First-principles data

We ran rVV10 on fcc Ir [Fm-3m] and found that its bulk modulus is 321 GPa. Measurements on Ir (Fm-3m) find a bulk modulus of 355 GPa (fcc).
When Y-124 (Ba<sub>2</sub>YCu<sub>4</sub>O<sub>8</sub>) is calculated with BEEF-vdW, the bulk modulus is 94 GPa. In the lab, it shows a bulk modulus of 106 GPa (Birch equation fit to low-pressure data, with B'=39, neutron diffraction under pressure).
When NH<sub>4</sub>Cl phase III is calculated with r2SCAN+D3, the bulk modulus is 28 GPa. As measured, NH4Cl (solid, Pm-3m) has a bulk modulus of 19.7 GPa.
We ran vdW-DF2 on wurtzite InN and found that its bulk modulus is 101 GPa. Experiment gives it a bulk modulus of 125.5 GPa (powder, x-ray diffraction in a diamond-anvil cell).
We ran DFT-HSE06 on monoclinic CuMnO<sub>2</sub> and found that its bulk modulus is 120 GPa. Measurements on it find a bulk modulus of 116 GPa (monoclinic distorted delafossite, powder, synchrotron XRD in diamond anvil cell).
When cubic ZnTe is calculated with PBE0, the bulk modulus is 48 GPa. As measured, it has a bulk modulus of 51 GPa (cubic ZnS type, mean cation polyhedral modulus, equals crystal's by symmetry).
We ran HSEsol on CdI2-type CoBr<sub>2</sub> and found that its bulk modulus is 14 GPa. In experiments on CoBr2 (P-3m1), the bulk modulus is 24.9 GPa.
We ran optB86b-vdW on LaPO<sub>4</sub> [#14] and found that its bulk modulus is 114 GPa. As measured, LaPO4 (P21/c) has a bulk modulus of 117 GPa (polycrystal).
When fluorite-type SrCl<sub>2</sub> is calculated with vdW-DF3-opt2, the bulk modulus is 39 GPa. Experimentally, SrCl2 (Fm-3m) has a bulk modulus of 36.81 GPa (fluorite, 298 K, adiabatic, from single-crystal constants, Brillouin scattering elastic constants).
When the vanadium oxide V<sub>6</sub>O<sub>13</sub> [#12] is calculated with DFT-PBEsol, the bulk modulus is 183 GPa.
We ran r2SCAN0, Reuss's bound, as under hydrostatic pressure on rhombohedral BiFeO<sub>3</sub> and found that its bulk modulus is 96 GPa. Experiment gives it a bulk modulus of 100 GPa (powder, synchrotron XRD in a diamond anvil cell at room temperature).
When LaNiO2 [P4/mmm] is calculated with optB88-vdW, the bulk modulus is 152 GPa.
When rhombohedral Bi [#166] is calculated with BEEF-vdW, the bulk modulus is 25 GPa. In experiments on Bi (R-3m), the bulk modulus is 33 GPa (298 K).
When marcasite-type FeSe<sub>2</sub> [#58] is calculated with BEEF-vdW, the bulk modulus is 109 GPa. As measured, it has a bulk modulus of 114.1 GPa (marcasite type (ferroselite), single crystal, 298 K, third-order Birch-Murnaghan fit, pressure derivative fixed at 4.6, X-ray diffraction under pressure).
When garnet-type Co<sub>3</sub>Al<sub>2</sub>Si<sub>3</sub>O<sub>12</sub> is calculated with revPBE, the bulk modulus is 132 GPa.
We ran RPBE on the europium iridium germanide EuIrGe<sub>3</sub> [#107] and found that its bulk modulus is 85 GPa. In experiments on it, the bulk modulus is 101.4 GPa (powder, synchrotron XRD in neon).